At the RS-DDH level, AsFSe<sub>5</sub> (space group P1) shows a calculated E<sub>gap</sub> of 1.78 eV. According to DFT (PBEsol), Cd<sub>2</sub>HgSe<sub>3</sub> (space group Cc) has a calculated E<sub>gap</sub> of 0.00 eV. According to HISS, MoNiCu (space group I4mm) has a calculated E<sub>gap</sub> of 0.00 eV. According to r2SCAN+rVV10, B<sub>2</sub>CLaNi<sub>2</sub> (space group I4/mmm) has a calculated E<sub>gap</sub> of 0.00 eV. According to hybrid DFT (HSE06), AlNbO<sub>6</sub>Sn<sub>2</sub> (space group Pmm2) has a calculated E<sub>gap</sub> of 2.06 eV. At the hybrid DFT (HSE06) level, CNRb (space group Cc) (on the lattice of KCN) shows a calculated E<sub>gap</sub> of 6.63 eV. At the SCAN0 level, antiferroelectric CKN (+2.25% shear strain between [001] and [100]) shows a calculated E<sub>gap</sub> of 7.98 eV. According to hybrid DFT (HSE06), Au<sub>4</sub>Ge<sub>3</sub>Sc<sub>4</sub>Sn (space group P-43m) has a calculated E<sub>gap</sub> of 0.47 eV. According to hybrid DFT (HSE06), Hf<sub>2</sub>Na<sub>2</sub>O<sub>5</sub> (space group C2/m) (+0.75% uniaxial strain along [100]) has a calculated E<sub>gap</sub> of 5.05 eV. At the DFT (r2SCAN) level, CuHfS<sub>4</sub>Sc (space group Imma) shows a calculated E<sub>gap</sub> of 0.18 eV. At the hybrid DFT (HSE06) level, InN<sub>2</sub>Sc (space group C2/m) (-1.2% uniaxial strain along [001]) shows a calculated E<sub>gap</sub> of 2.52 eV. At the HISS level, S<sub>2</sub>Sn (space group Fd-3m) (+5.4% shear strain between [001] and [110]) shows a calculated E<sub>gap</sub> of 2.18 eV. When unstrained S2Sn (P-3m1) is measured, the band gap is 2.34 eV (indirect absorption edge at 5-300 K). At the hybrid DFT (HSE06) level, Hg<sub>4</sub>MgSe<sub>4</sub>Te (space group Imm2) shows a calculated E<sub>gap</sub> of 0.30 eV. At the HISS level, L12 Pd<sub>3</sub>Sn (space group Pm-3m) (+2% biaxial strain in the (110) plane) shows a calculated E<sub>gap</sub> of 0.00 eV. At the PBEsol+DMFT level, CaRuAl2 (space group P4/mmm) (on the lattice of CaRuGa2) shows a calculated E<sub>gap</sub> of 0.00 eV. According to PBE0, In2Ga3P4Sb (space group R3m) (+0.8% biaxial strain in the (0001) plane) has a calculated E<sub>gap</sub> of 0.97 eV. At the DFT (PBEsol) level, AlB<sub>4</sub>N<sub>5</sub> (space group I-4m2) (+2% uniaxial strain along [110], other dimensions held) shows a calculated E<sub>gap</sub> of 3.04 eV. At the MGGAC level, CuNbRu<sub>2</sub> (space group P4/mmm) shows a calculated E<sub>gap</sub> of 0.00 eV. At the hybrid DFT (HSE06) level, AlAs<sub>8</sub>Ga<sub>3</sub>In<sub>4</sub> (space group P-4m2) shows a calculated E<sub>gap</sub> of 0.86 eV. According to HSEsol+SOC, HfP<sub>2</sub>Sc (space group R-3m) has a calculated E<sub>gap</sub> of 0.00 eV. According to r2SCAN+SOC, AlHf<sub>4</sub>Pb (space group I422) has a calculated E<sub>gap</sub> of 0.00 eV. According to hybrid DFT (HSE06), HgTe<sub>2</sub>Zn (space group P-4m2) (+3% biaxial strain in the (001) plane) has a calculated E<sub>gap</sub> of 0.88 eV. According to hybrid DFT (HSE06), Lu<sub>3</sub>S<sub>2</sub>Te (space group P-3m1) has a calculated E<sub>gap</sub> of 0.00 eV. At the hybrid DFT (HSE06) level, CaC2-type BaO<sub>2</sub> (-3% uniaxial strain along [100]) shows a calculated E<sub>gap</sub> of 3.88 eV.